{"formula": "CoYB4", "sg": "Pbam, orthorhombic", "xc": "r2SCAN, Reuss's bound at 300 K", "Reuss bulk modulus at 300 K by r2SCAN [GPa]": 186.4}
{"formula": "Sc2Si4O11", "sg": "P-1, triclinic", "xc": "DFT-HSE06", "theoretical least direct gap [eV]": 6.71}
{"formula": "V2Ti4O11", "sg": "P-1, triclinic", "xc": "r2SCAN+U", "net magnetic moment [μB per atom]": 0.00}
{"formula": "Zr4Lu2O11", "sg": "Cm, monoclinic", "xc": "G₀W₀@r2SCAN (with r2SCAN's spin-orbit coupling added)", "theoretical least direct gap by G0W0 with spin-orbit coupling [eV]": 6.11, "theoretical excess of the least direct gap over the band gap by G0W0 with spin-orbit coupling [eV]": 0.14}
{"formula": "ZnLuLiP2", "sg": "P3m1, trigonal", "xc": "DFT-HSE06", "volume [Å³ per atom]": 18.0}
{"formula": "MgCaN", "sg": "C2/m, monoclinic", "xc": "DFT-r2SCAN", "volume [Å³ per atom]": 19.4}
{"formula": "TaN", "sg": "I4_1md, tetragonal", "xc": "DFT-r2SCAN", "volume [Å³ per atom]": 10.8, "expt.": "TaN (P6/mmm): volume 11.31 Å³/atom (diffraction)"}
{"formula": "AuCs2", "sg": "I4/mmm, tetragonal", "xc": "r2SCAN+rVV10", "density [g/cm³]": 4.54, "energy above competing phases [meV/atom]": 18, "cohesive energy [eV/atom]": 1.99, "states at Fermi level [per eV per atom]": 0.58}
{"formula": "La2Cu2O5", "sg": "Pnma", "xc": "r2SCAN+U", "largest atomic moment [μB]": 0.64, "magnetisation [T]": 0.00, "lead of parallel spins over the best other order [meV per magnetic atom]": -127}
{"formula": "CdGeO3 perovskite (111)", "sg": "Pnma, orthorhombic", "xc": "DFT-r2SCAN", "surface energy [J/m²]": 1.05}
{"formula": "Ga2HgSiSb4", "sg": "I-42m, tetragonal", "case": "temperature: 300", "xc": "Boltzmann equation in PET-MAD, on a structure that the potential relaxed and DFT didn't", "share of the lattice thermal conductivity that is tunnelling between modes at 300 K by the Boltzmann equation in a learned potential [%]": 1.68, "share of the heat-carrying phonons' scattering that is by four-phonon collisions at 300 K by the Boltzmann equation in a learned potential [%]": 16.4, "free path beyond which half of the heat is carried at 300 K by the Boltzmann equation in a learned potential [nm]": 161.6, "lattice thermal conductivity along a at 300 K by the Boltzmann equation in a learned potential [W/(m K)]": 6.54, "lattice thermal conductivity along b at 300 K by the Boltzmann equation in a learned potential [W/(m K)]": 6.54, "lattice thermal conductivity along c at 300 K by the Boltzmann equation in a learned potential [W/(m K)]": 5.30}
{"formula": "Mo3V3C5", "sg": "Cm, monoclinic", "xc": "DFT-r2SCAN", "volume [Å³ per atom]": 10.5}
{"formula": "BiHg2TaO3F3", "sg": "Pc", "xc": "r2SCAN+rVV10, for the best-conducting or the mean polarisation", "energy of the lowest plasmon for the best-conducting or the mean polarisation [eV]": 2.33}
{"formula": "TaDyN2 (102)", "sg": "Pnma, orthorhombic", "xc": "DFT-r2SCAN", "surface energy [J/m²]": 2.17}
{"formula": "BSO4F", "sg": "R3, rhombohedral", "case": "gap: G0W0", "xc": "the Bethe-Salpeter equation (on r2SCAN's bands)", "binding energy of the lowest singlet exciton by the Bethe-Salpeter equation [eV]": 2.534, "height of the first bright exciton above the lowest singlet [meV]": 0.000, "separation of the lowest singlet from the first that isn't dark [meV]": 0.000, "total oscillator strength of the first bright exciton [per nm³]": 0.64, "best-polarised oscillator strength of the first bright exciton [per nm³]": 1.0, "height of the lowest singlet exciton above the lowest triplet [meV]": 714.9}
{"formula": "HfSi2", "sg": "Fddd, orthorhombic", "xc": "DFT-r2SCAN", "density [g/cm³]": 8.12, "energy above competing phases [meV/atom]": 88, "cohesive energy [eV/atom]": 5.72, "states at Fermi level [per eV per atom]": 0.29, "expt.": "HfSi2 (Cmcm): density 8.02 g/cm³"}
{"formula": "Ge2W2Mo3N4Te6S2", "sg": "P3, trigonal", "xc": "r2SCAN with the gap of HSE06, with independent particles", "highest principal refractive index at 1550 nm": 3.61}
{"formula": "W3Si2O13", "sg": "P31m, trigonal", "xc": "r2SCAN+U", "static dielectric constant": 12.5}
{"formula": "Ni2GdO4", "sg": "Fd-3m, cubic", "xc": "Meep, on r2SCAN", "wire-grid extinction ratio at 365 nm [dB]": 7.0, "wire-grid transmittance at 365 nm [%]": 77}
{"formula": "AgNO3", "sg": "P2_12_12_1, orthorhombic", "xc": "HSE06+D3", "highest vibration at Γ, without the longitudinal shift, in HSE06 [cm⁻¹]": 1493, "share of the strongest infrared line in the strength of all, in HSE06 [%]": 49, "strength of the strongest infrared line in HSE06 [km/mol per formula unit]": 1354, "strength per volume of all the infrared lines in HSE06 [km/mol per Å³]": 42.58, "frequency of the strongest infrared line in HSE06 [cm⁻¹]": 1374}
{"formula": "Gd2O2Te", "sg": "I4/mmm, tetragonal", "xc": "DFT-r2SCAN", "shear modulus [GPa]": 41, "Young's modulus [GPa]": 106}
{"formula": "Mg3B5C", "sg": "P-6m2, hexagonal", "case": "spin-orbit: if heavy", "xc": "DFT-r2SCAN", "resistivity at 300 K of a square wire 8 nm wide in r2SCAN, with any correction for spin-orbit coupling [μΩ cm]": 15.5}
{"formula": "Sn2Ge3SiO12", "sg": "Cmm2, orthorhombic", "xc": "DFT-HSE06", "theoretical least direct gap [eV]": 3.53}
{"formula": "AlYTeO6 (11-22)", "sg": "P312, trigonal", "xc": "DFT-r2SCAN", "surface energy [J/m²]": 1.44}